Formula & Symmetry & Case & Theory & Remark & Result & experiment \\
\hline
HfZrSi2 & Amm2 & - & phonons alone in PBEsol, at 300 K & - & electron mean free path λ (300 K) 20.3 nm & - \\
EuAgCl4 & I41/a & - & r2SCAN+rVV10 & - & maximum magnetic moment on an individual atom 6.34 μB; magnetization 0.47 T; Fermi-level spin polarization magnitude 92 %; energy of the lowest non-ferromagnetic order relative to the ferromagnetic state 6 meV per magnetic atom & - \\
Ta₃RhH & P4₂/mmc & - & r2SCAN+rVV10 & - & highest Γ-point phonon frequency without LO–TO splitting 1806 cm-1; lowest optical phonon frequency 73 cm-1; frequency ω for in-phase motion of hydrogen and its periodic copies 1473 cm-1 & - \\
HgBr₂ & R3̄m & - & DFT-HSE06 & - & calculated band gap 2.6 eV & HgBr2 (Cmc21): band gap 3.3 eV \\
NaEuCl₄ & P1̄ & - & r2SCAN+rVV10 & - & ΔHf -2.3 eV atom⁻¹ & - \\
NaOH & P2₁ & - & DFT-r2SCAN & - & net magnetization 0.0 μ_B/atom & - \\
Li₄AuH₃ & R3̄m & - & vdW-DF3-opt2 & - & atomic volume 10 Å³ per atom & - \\
ScGe₂ & Cmcm & - & DFT-PBEsol & - & density 5.92 g/cm^3; electronic density of states at the Fermi level N(EF) 0.37 per eV per atom & - \\
LiSrGaN₂ & P2/m & - & r2SCAN+rVV10 & - & net magnetization 0.0 μ_B/atom & - \\
Ac3Al2S7 & P63 & - & DFT-r2SCAN & - & TDDFT reflectance at 58.4 nm 7.9 %; TDDFT reflectance at 30.4 nm 0.38 %; absorption length at 58.4 nm (TDDFT) 10.5 nm; absorption length at 30.4 nm (TDDFT) 134.1 nm; absorption length ratio L_abs(30.4 nm)/L_abs(58.4 nm) 12.7 & - \\
RbCu₃S₂ & C2/m & - & DFT-HSE06 & - & calculated band gap 1.6 eV & - \\
FeAu3 & P4/mmm & - & DFT-r2SCAN & - & density 16.19 g/cm^3; energy relative to the most stable decomposition products 122 meV atom⁻¹; cohesive energy per atom 3.61 eV atom⁻¹; electronic density of states at the Fermi level N(EF) 0.60 per eV per atom & - \\
Sr3Cu2O4Br2 & I4/mmm & - & rev-vdW-DF2 & - & net magnetization 0.0 μ_B/atom & - \\
beta-PtO2 & Pnnm & - & DFT-r2SCAN & - & average sound velocity vm 3.18 km/s; fastest elastic wave speed in any crystal direction 6.46 km/s; lowest elastic wave velocity along any direction 1.84 km/s; longitudinal acoustic impedance of the polycrystalline aggregate 65.8 MRayl; amorphous limit of the lattice thermal conductivity at 300 K from the Cahill model 1.12 W m⁻¹ K⁻¹ & - \\
Sr3NbSb3O & Pnma & - & DFT-r2SCAN & - & Eg^dir (r2SCAN starting bands) 1.09 eV & - \\
KSe & Immm & temperature: 600, doping: 21 & a relaxation time of 10 fs in r2SCAN with spin-orbit coupling & - & maximum n-type power factor at 600 K (τ = 10 fs) 55.9 μW/(cm K²); (S²σ)_max for hole doping (CRTA, τ = 10 fs, T = 600 K) 13.8 μW/(cm K²) & - \\
CuCo3O4 & Cmce & - & r2SCAN+U & - & magnetization 0.00 T; energy of the lowest non-ferromagnetic order relative to the ferromagnetic state -54.6 meV per magnetic atom & - \\
K4Sn5 & I4mm & - & DFT-r2SCAN & - & atomic volume 42 Å³ per atom & - \\
Ir₄PtBe₇ & P4/mmm & - & DFT-PBE & - & atomic volume 11 Å³ per atom & - \\
TiOF₂ & Cc & - & r2SCAN+rVV10 & - & atomic volume 12 Å³ per atom & - \\
CsRb₂Ag₃Bi₂ & R3m & - & DFT-r2SCAN & - & density 5.91 g/cm^3; energy relative to the most stable decomposition products 27 meV atom⁻¹; cohesive energy per atom 2.24 eV atom⁻¹ & - \\
MgSiF₆ & R3̄ & - & r2SCAN, of the electrons alone, at long wavelengths & - & refractive index 1.375; optical birefringence 0.001 & - \\
LiMg2TcN4 & Pc & - & DFT-r2SCAN & - & calculated Kane energy at the minimum direct band gap 0.03 eV & - \\
Ca3In10Sb2Te & P4/mmm & - & DFT-r2SCAN & - & atomic volume 28 Å³ per atom & - \\
Rb₂PtCl₆ & Fm3̄m & - & G0W0@r2SCAN (with r2SCAN's spin-orbit coupling added) & - & calculated minimum direct band gap (G0W0+SOC) 4.14 eV; calculated offset of the smallest direct gap above the band gap in G0W0 with SOC 0.00 eV & - \\
BaPtP & P-6m2 & - & r2SCAN, for the best-conducting or the mean polarisation & - & ħω at interband Im ε = 1 (best-conducting or mean polarization) 0.81 eV & - \\
BiSI & Pnma & - & DFT-r2SCAN & - & optical permittivity ε_opt 7.42 & - \\
Hf6CoIn2 & P-62m & - & DFT-PBEsol & - & Allen–Dynes logarithmic average frequency 9.7 meV; clean-limit London penetration depth 82 nm; superconducting coherence length in the clean limit 34 nm; Fermi-surface variation of the superconducting energy gap Δ 53 %; twice the first moment of the Eliashberg function α²F(ω) 136 meV² & - \\
LiNi2Sn & Fm-3m & - & DFT-r2SCAN & - & atomic volume 13 Å³ per atom & volume 13.25 Å³/atom (diffraction) \\
In₂AlAsSe₃ & P3m1 & - & derived from a calculation of effective masses (r2SCAN on HSE06+D3's structure, without spin-orbit coupling) & - & mean in-plane me* (r²SCAN) 0.14 mₑ & - \\
LaAgNb₄O₁₂ & P2 & - & DFT-r2SCAN & - & density 5.55 g/cm^3; cohesive energy per atom 6.55 eV atom⁻¹ & - \\
Hg₃SnF₆ & R3̄ & - & r2SCAN+rVV10 with independent particles and HSE06's gap, where absorption reaches 1 per μm & by direct transitions alone, 0.47 eV above the indirect gap & absorption onset (α = 1 μm⁻¹) 3.30 eV & - \\